{"compound": "orthorhombic WMoN2", "space_group": "Imm2, No. 44", "method": "r2SCAN meta-GGA", "density of states within about 0.2 eV of the Fermi level [states/eV per atom]": 0.415}
{"compound": "RuIrO4", "space_group": "Cmmm", "system": "-1.6% biaxial strain in the (010) plane", "method": "DFT-LDA", "volume [Å³ per atom]": 9.9}
{"compound": "In3AlP4", "space_group": "I-42m", "method": "RPBE", "formation energy [eV per atom]": -0.33}
{"compound": "Ag2InGaO4", "space_group": "P-6m2", "method": "HSE03", "calculated band gap [eV]": 1.38}
{"compound": "LaI2", "system": "sheet", "method": "DFT (PBEsol)", "formation energy [eV per atom]": -1.66}
{"compound": "chalcopyrite zinc tin phosphide", "expt.": "band gap = 1.45 eV (298 K)", "method": "r2SCAN meta-GGA", "calculated smallest direct gap [eV]": 1.287}
{"compound": "rock-salt gallium phosphide", "expt.": "GaP (F-43m): shear modulus = 56.5 GPa, Young's modulus = 140 GPa, Poisson's ratio = 0.31 (single crystal), longitudinal speed of sound = 6.33 km/s, transverse speed of sound = 3.75 km/s", "method": "GFN1-xTB (tight binding)", "shear modulus (Hill average) [GPa]": 36.09, "Young's modulus (Hill average) [GPa]": 94.18, "energy relative to the zinc blende structure [meV/atom]": 353.1, "Poisson's ratio (Hill average)": 0.305, "longitudinal speed of sound in a polycrystal [km/s]": 5.356, "transverse speed of sound in a polycrystal [km/s]": 2.837}
{"compound": "D03 Fe3Ga", "system": "on the lattice of Fe3Al", "method": "DFT (PBEsol)", "net magnetic moment [μB per atom]": 1.53}
{"compound": "orthorhombic SrPbZr2O6", "space_group": "Pmm2, No. 25", "system": "at 7.5 GPa", "method": "HSE06@PBE", "calculated band gap [eV]": 4.84}
{"compound": "trigonal Hf2S3Se", "space_group": "P3m1, No. 156", "system": "on the lattice of Mo2S3Se", "method": "DFT-LDA", "density of states within about 0.2 eV of the Fermi level [states/eV per atom]": 0.430}
{"compound": "ZrSiC2", "space_group": "P63mc", "system": "-3% biaxial strain in the (0001) plane", "method": "GW (G₀W₀@PBE)", "calculated band gap [eV]": 0.99}
{"compound": "cubic In (indium)", "space_group": "Pm-3m, No. 221", "expt.": "In (I4/mmm): volume = 26.02 Å³/atom (diffraction)", "method": "PET-OMat-S (machine-learned potential)", "volume [Å³ per atom]": 30.3}